Simulation summary

1. ScMn6Al2Ge4 (P6/mmm): DFT (r2SCAN) magnetization M 0.00 μB/atom
2. Ag2BiTeI3 (Pm): r2SCAN+D4 atomic volume 35.5 Å3/atom
3. Na3Mn3SbP2 (P4/nmm): r2SCAN+rVV10 density 3.79 g/cc, energy above the lowest-energy combination of other phases 23 meV per atom, cohesive energy E_c 3.24 eV atom⁻¹
4. PtTl (P6/mmm): r2SCAN+rVV10 atomic volume 21.5 Å3/atom
5. Li4CoF7 (F-43m, #216): r2SCAN+U largest site-resolved magnetic moment 3.19 Bohr magnetons, volume magnetization μ_0M 0.00 T, FM stabilisation energy against the most favourable competing order -2 meV per magnetic atom
6. Sr3TiO5 (P4/mmm, #123): DFT (r2SCAN) density 4.94 g/cc, energy above the lowest-energy combination of other phases 16 meV per atom, cohesive energy E_c 5.94 eV atom⁻¹
7. FeRhO3 (R-3, #148): r2SCAN+U magnetization M 0.00 μB/atom
8. Sr3NiPtO6 (R-3c, #167): r2SCAN+U magnetization M 0.00 μB/atom
9. CsInCl3 (R-3): r2SCAN+rVV10 magnetization M 0.00 μB/atom
10. NbVS4Cl4 (C2, #5): r2SCAN+rVV10 atomic volume 20.9 Å3/atom
11. Ti2VCo (F-43m, #216): DFT (r2SCAN) largest site-resolved magnetic moment 1.42 Bohr magnetons, volume magnetization μ_0M 0.69 T, abs((N_↑ − N_↓)/(N_↑ + N_↓)) at E_F 6 %, FM stabilisation energy against the most favourable competing order 2.6 meV per magnetic atom
12. YPt2Sn (P63/mmc): DFT (PBE) magnetization M 0.00 μB/atom
13. zirconium trichloride (Pmmn, #59): r2SCAN+D4 formation energy per atom -2.06 eV atom⁻¹ [experiment: ZrCl3 (phase not stated): formation enthalpy -170.7 kcal/mol (298 K)]
14. BaZnBi2 (I4/mmm, #139): DFT (r2SCAN) magnetization M 0.00 μB/atom
15. K2GeSe3 (P-1, #2): hybrid DFT (HSE06) magnetization M 0.00 μB/atom
16. cotunnite-type titania (Pnma, #62): r2SCANh atomic volume 8.5 Å3/atom [experiment: TiO2 (P42/mnm): volume 10.39 Å³/atom (diffraction)]